Simulation summary

Within r²SCAN-L, Li3OsO4 in C2/m (remark: not the ground state) is found to have a density of states N(E) averaged over approximately EF ± 0.2 eV of 0.296 states/eV per atom, a degree of spin polarisation around EF of 70.25 % and a maximum site-projected spin moment of 1.541 μ_B.
PbBiAsO₅ in P1̄ was studied in PBEsol, where its harmonic mean of the directional hole effective masses equals 2.438 m_e, its GH equals 21.69 GPa, its E_VRH equals 52.83 GPa, its max. Γ phonon freq. (computed cell) equals 799.1 cm⁻¹, its Poisson's ratio (Hill) equals 0.218 and its longitudinal acoustic velocity (polycrystalline average) equals 2.844 km/s.
BaMgO₂ in P3₁21 was studied in HSE06, where its GH equals 43.26 GPa, its E_VRH equals 111.2 GPa, its elastic tensor component C11 equals 144.2 GPa, its elastic tensor component C12 equals 63.36 GPa, its elastic tensor component C13 equals 55.23 GPa and its elastic tensor component C33 equals 140.5 GPa.
Within PBEsol, a neutral Ca-on-In antisite defect (Ca_In) in CaInAlS₄ in Cmcm (periodic cell with 28 atoms) (remark: doubtful) is found to have a total magnetic moment per cell of 0.325 μ_B and a maximum site-projected spin moment of 0.098 μ_B.
Within PBEsol, the (110) surface of RuCoGaGe in F-43m (10.4 Å film) is found to have a calculated bandgap energy of 0.00 eV.
Within PBEsol, β-tungsten monoboride in Cmcm is found to have a density of states N(E) averaged over approximately EF ± 0.4 eV of 0.379 states/eV per atom.
In experiments on ZnS (phase not stated), the electron mass is 0.28 m_e (at Γ). Within BLYP, 4H-ZnS in P63mc is found to have a me* of 0.18 m_e.
Mn₃Co(100) in I4/mmm (3.5 Å thick film) was studied in HSE12, where its magnetic moment per atom equals 3.61 Bohr magnetons per atom.
The (001) surface of LaAsP in P21/c (10.1 Å film) was studied in HSE06, where its calculated Eg^dir equals 1.017 eV.
Experimentally, LaAlO3 (Pm-3m) has a volume of 11.11 Å³/atom (diffraction). Within MACE-MPA-0 (machine-learned potential), cubic perovskite lanthanum aluminate is found to have a volume of 11.1 Å3/atom.
Ba-site Cs (Cs_Ba) (7-fold site) in Ba₂MgAs₂ in Cmc2₁ (substituted fraction x = 1/12) was studied in optB88-vdW, where its calculated width of the largest electronic gap close to EF equals 0.867 eV and its calculated HOMO-LUMO gap equals 0.000 eV.
A neutral F vacancy in SrZn2F6 in P-31m (27-atom cell) was studied in LDA (remark: doubtful: a missing or small moment may come from starting with too little spin, or none), where its total magnetic moment per cell equals 0.000 μ_B and its maximum site-projected spin moment equals 0.000 μ_B.
BaVAs₂O₈(100) in C2/m (4.1 Å thick film) was studied in r²SCAN, where its electron affinity χ equals 6.49 eV.
Ta-site Au (Au_Ta) in hexagonal tantalum disilicide (16.7% Au doping) was studied in r²SCAN+SOC, where its density of states N(E) averaged over approximately EF ± 0.4 eV equals 0.278 states/eV per atom.
Ru₃RhAl₄(100) in I4/mmm (6.3 Å thick film) was studied in HISS, where its work function equals 4.85 eV.
Within HSE06, a (0001) slab of Ag₃Ga₂ (roughly 11 Å in thickness, outermost Ga sites occupied by Sn) (remark: doubtful: the cells may differ in a second way, such as a distortion that only some of them made, so their differences needn't come from the stated change) is found to have a work function of 4.29 eV.
Au-site Zn (Zn_Au) (4-fold site) in FrAuCl₃ in I4/mmm (substituted fraction x = 1/8) was studied in HSEsol (remark: doubtful), where its total magnetic moment per cell equals 1 μ_B.
Within r²SCAN, Hf-site Zr (Zr_Hf) (14-fold site) in Ti2Ni-type Hf₂Pt (substituted fraction x = 1/16) is found to have a unit cell dimension a of 12.46 angstrom, an average nearest-neighbor distance at the 2-coordinate dopant site of 2.737 angstrom and a relative change in volume per atom of 0.230 %.
Within HSE06, a neutral La monovacancy (V_La) in a sheet of LaH₂Cl (periodic cell with 72 atoms) (remark: doubtful: the cell's symmetry or starting geometry may have kept it from a lower structure) is found to have a calculated width of the largest electronic gap close to EF of 1.130 eV and a calculated HOMO-LUMO gap of 0.883 eV.
A neutral N-on-C antisite defect (N_C) (next to 6 Ti) in HfTi₂C₂N in P3m1 (relative to the pure elements, supercell of 54 atoms) was studied in rev-vdW-DF2 (remark: doubtful: it includes the strain energy of another functional's geometry), where its energy of formation equals -1.98 eV.
A (100) slab of BaCaZn (slab thickness of about 14 Å, indexed in the ordered cell, Ca atoms nearest the surface replaced with Sr) was studied in LDA, where its density of states N(E) averaged over approximately EF ± 0.2 eV equals 0.875 states/eV per atom.
K2SrThSe4 in P2/m was studied in DD-r²SCANH, where its calculated width of the largest electronic gap close to EF equals 3.614 eV and its calculated HOMO-LUMO gap equals 3.614 eV.
A neutral Ni vacancy (12-fold site) in Sc3Ni7B2 in C2/m (36-atom cell, from the pure elements) was studied in PBEsol, where its energy of formation equals 2.49 eV.
Nb₃MoCN₂(100) in Immm (10.9 Å thick film) was studied in PET-MAD-S 1.6 (machine-learned potential), where its surface energy per unit area equals 1.58 J/m^2.
A neutral As monovacancy (V_As) in LaCu₄AsP₂ in P4/nmm (relative to the pure elements, supercell of 32 atoms) was studied in WC (remark: doubtful: it includes the strain energy of another functional's geometry), where its energy of formation equals 2.10 eV.
Within PBEsol, the (100) surface of MgCd2S3 in Cmc21 (12.2 Å film) is found to have an electron affinity χ of 4.19 eV.
Within optPBE-vdW, Bi substituting for Te (site 1 of 2) in In4Te2SeS in R3m (1 in 8) is found to have a substitution energy of 1.31 eV.
Within r²SCAN, Ni-site Co (Co_Ni) (4-fold site) in Y₂RhNi₃Ga₄ in C222 (substituted fraction x = 1/9) is found to have a substitution energy of 0.60 eV.
ordered LaRuGe₀.₅Si₀.₅ in P4mm was studied in vdW-DF2, where its density of states N(E) averaged over approximately EF ± 0.4 eV equals 0.701 states/eV per atom.
Mg₈Ga in I4/mmm was studied in MACE-MPA-0 (machine-learned potential), where its volume equals 22.0 Å3/atom.
Rh substituting for Si in Hf2Si in I4/mcm (1 in 8) was studied in r²SCAN+SOC (remark: doubtful: it includes the strain energy of another functional's geometry), where its substitution energy equals 1.26 eV.
CrRh₅ in Amm2 was studied in PBEsol, where its density of states N(E) averaged over approximately EF ± 0.4 eV equals 1.154 states/eV per atom.